Calculated properties

1. AlGaN2 [P4/nmm, No. 129]: PBEsol on HSE06 bands+SOC directionally averaged electron mobility at 300 K 525.3 cm² V⁻¹ s⁻¹, μn (⊥ c, T = 300 K) 559.5 cm² V⁻¹ s⁻¹, electron mobility μe in the c direction at 300 K 456.7 cm² V⁻¹ s⁻¹, 300 K electron mobility averaged within the strain plane 559.5 cm² V⁻¹ s⁻¹, electron mobility μe normal to the strain plane at 300 K 456.7 cm² V⁻¹ s⁻¹, hole mobility μh at 300 K (averaged over directions) 131.8 cm² V⁻¹ s⁻¹ [measured: Al0.5Ga0.5N (alloy, P63mc): electron mobility 74 cm²/(V s) (film, 4.4e+18 carriers per cm³, n-type, Si-In co-doped), electron mobility 33.6 cm²/(V s) (film, doped, 1.4e+18 carriers per cm³, 295 K, Hall mobility, van der Pauw Hall effect); Al0.5Ga0.5N (alloy, wurtzite, P63mc): hole mobility 2.7 cm²/(V s) (film, 2.2e+17 carriers per cm³, p-type, Mg-doped, on AlN/sapphire template)]